First-principles data

- trigonal SbGaP2 in P3m1: PBE+D3(BJ) volume 25.0 Å³/atom
- trigonal GaBNSb in P3m1: SevenNet-0 (machine-learned potential) volume 16.1 Å³/atom
- cubic Zr2BiKO6 in Fm-3m: r2SCAN+SOC volume 14.2 Å³/atom
- cubic Hf2Sm2O7 in Fd-3m: PET-OMat-S+D3(BJ) (machine-learned potential) volume 13.4 Å³/atom
- tetragonal GaLiO2 in P4/mmm, +0.8% uniaxial strain along [001]: DFT (LDA) volume 8.0 Å³/atom; vs experiment: unstrained GaLiO2 (Pna21): volume 10.75 Å³/atom (diffraction)
- MgZnO2 in R-3m, +2% uniaxial strain along [0001]: rigid-ion Morse (force field) energy relative to the unstrained cell 3.279 meV/atom, uniaxial stress, positive in tension 5.711 GPa
- Ga4AlP4As in Imm2, -1.6% biaxial strain in the (001) plane: DFT-PBEsol longest distance from Al to its first shell of neighbours 2.417 Å, strain normal to the (001) plane 1.456 %
- orthorhombic VCuNaO4 in Cmcm: DFT-PBE (remark: doubtful) formation energy -1.85 eV/atom